Calculations on CdCu3SnSiO8 (R3m) (-1% biaxial strain in the (0001) plane) with PBEsol (remark: doubtful: the gap is so narrow that the bands may be inverted) yield a hole mass (harmonic mean over directions) of 1.855 m_e. With SCAN, we obtain for hexagonal ordered Sn0.25Ge0.75 (P6_3mc, no. 186) (+1.5% uniaxial strain along [0001]) a density of states within about 0.2 eV of the Fermi level of 0.050 states/eV per atom. Calculations on InGaPSb (P3m1) with r²SCANh yield a calculated band gap of 0.78 eV. Calculations on hexagonal Ga1 Mn6 Sn1 (P-6m2, no. 187) (+0.8% uniaxial strain along [0001]) with PBEsol yield a lattice constant a of 5.225 Å, a lattice constant c of 4.201 Å, a density of 8.661 g/cm³, a mean distance to the nearest neighbour of 2.479 Å, a shortest distance from Ga to its first shell of neighbours of 2.615 Å and a longest distance from Ga to its first shell of neighbours of 2.617 Å. Calculations on a 2D sheet of As1 Bi2 Sb1 Se3 Te3 (+1% biaxial strain in its plane) with PBEsol yield a mean distance to the nearest neighbour of 2.823 Å, a height between the outermost atoms of 7.230 Å, a shortest distance from Bi to its first shell of neighbours of 2.836 Å and a longest distance from Bi to its first shell of neighbours of 3.241 Å. With PBEsol, we obtain for trigonal Ge2 Si3 Sn1 (P3m1, no. 156) (+1.2% biaxial strain in the (0001) plane) (remark: without LO-TO splitting) a highest zone-center phonon of 427 cm-1. Calculations on CdZnSn2O6 (R3) (+1% biaxial strain in the (0001) plane, other dimensions held) with PBE (remark: doubtful) yield a hole mass (harmonic mean over directions) of 2.760 m_e. Calculations on gray antimony (Sb) (+3.6% biaxial strain in the (0001) plane) with PBEsol+D3(BJ) (remark: doubtful) yield a density of states within about 0.2 eV of the Fermi level of 0.218 states/eV per atom. With PBE+D3(BJ), we obtain for orthorhombic ordered Cd0.25Mg0.25Zn0.5Te (Pmm2, no. 25) (+3% uniaxial strain along [010]) an energy relative to the unstrained cell of 3.832 meV/atom and a uniaxial stress, positive in tension of 1.224 GPa. With LAK, we obtain for MoSb2 (Pnnm) a density of states within about 0.4 eV of the Fermi level of 0.679 states/eV per atom. Calculations on trigonal Hf1 Mo1 N4 Ti2 (P3m1, no. 156) with PBE yield a formation energy of -1.21 eV/atom. With PET-MAD-S 1.6+D3(BJ) (machine-learned potential), we obtain for orthorhombic As1 In3 P1 Sb1 (Imm2, no. 44) an elastic Debye temperature of 232.0 K. With SCAN, we obtain for hexagonal C1 N1 Ta1 V1 (P-6, no. 174) (on the lattice of TaNbCN) a density of states within about 0.4 eV of the Fermi level of 0.400 states/eV per atom. With revPBE, we obtain for L12 Cu3Au (Pm-3m, no. 221) a formation energy of -0.05 eV/atom. When it is measured, the formation enthalpy is -29 kJ/mol (320 K). With r2SCAN, we obtain for cubic Be3 O4 V1 (Pm-3m, no. 221) a calculated band gap of 0.97 eV. Calculations on monoclinic C1 Ge1 Si2 (Cm, no. 8) (-1% biaxial strain in the (010) plane) with PBEsol yield a longest distance from Ge to its first shell of neighbours of 2.375 Å and a strain normal to the (010) plane of 1.014 %. Calculations on rhombohedral ordered Ge0.4Sn0.6 (R-3m, no. 166) with r2SCAN yield a density of 5.532 g/cm³, a mean distance to the nearest neighbour of 2.646 Å, a lattice constant a of 4.398 Å, a lattice constant c of 53.90 Å and a mean distance from the Sn site to its 4 nearest neighbours of 2.725 Å. With PBEsol, we obtain for Sc4InN5 (R-3m) a lattice constant a of 3.194 Å, a lattice constant c of 38.80 Å, a density of 5.299 g/cm³, a mean distance to the nearest neighbour of 2.241 Å, a shortest distance from Sc to its first shell of neighbours of 2.219 Å and a longest distance from Sc to its first shell of neighbours of 2.250 Å. Calculations on rhombohedral C3 Hf2 N1 Ti2 (R3m, no. 160) (at 12 GPa) with optB88-vdW yield a density of states within about 0.2 eV of the Fermi level of 0.174 states/eV per atom. Calculations on monoclinic Hf1 O4 Si1 (P2, no. 3) with HSE06@PBE yield a calculated band gap of 6.44 eV. In the lab, Hf1 O4 Si1 (amorphous) shows a band gap of 6.0 eV. Calculations on zinc-blende Si0.5Ge0.5 with SCAN yield a formation energy of 0.03 eV/atom. With r²SCAN+D3(BJ)-ATM, we obtain for tetragonal Ga1 La2 O6 Ti1 (P4/mmm, no. 123) (at 10 GPa) a largest spin moment on one atom of 0.368 μB. Calculations on L11 PtCu (R-3m, no. 166) (-1% uniaxial strain along [0001]) with PET-OMat-S (machine-learned potential) yield an energy relative to the unstrained cell of 1.052 meV/atom and a uniaxial stress, positive in tension of -2.356 GPa. With PBEsol, we obtain for trigonal Li2 N2 Sn1 (P-3m1, no. 164) (+1.5% uniaxial strain along [0001], other dimensions held) an energy relative to the unstrained cell of 1.109 meV/atom. With LDA, we obtain for CsCl-type RhAl a density of 8.373 g/cm³, a mean distance to the nearest neighbour of 2.558 Å, a lattice constant a of 2.953 Å and a mean distance from the Rh site to its 8 nearest neighbours of 2.558 Å. When it is measured, the density is 8.1 g/cm³ (X-ray) and a = 2.981 Å (B2). With LDA, we obtain for hcp Ni a lowest optical phonon at the zone centre (negative if imaginary) of 148.2 cm⁻¹. With PBEsol, we obtain for a 2D sheet of S1 Sb2 Te2 (remark: doubtful) an ionization potential of 5.72 eV. With MACE-MPA-0+D3(BJ) (machine-learned potential), we obtain for rhombohedral ordered Ge1.5Si1.5N4 (R3, no. 146) a bulk modulus of 224 GPa. Calculations on monoclinic ordered Sn0.5Si0.5O2 (Pc, no. 7) (-2% biaxial strain in the (001) plane) with TPSS yield a calculated band gap of 2.86 eV. With PBE, we obtain for rhombohedral Al1 Ga2 N4 Y1 (R3m, no. 160) an electron effective mass of 0.32 m_e. Calculations on monoclinic B1 Ga1 Sb2 (C2/m, no. 12) with PBE yield a formation energy of 0.50 eV/atom. Calculations on CaPbTi2O6 (P4/mmm) with PBEsol yield a formation energy of -2.81 eV/atom.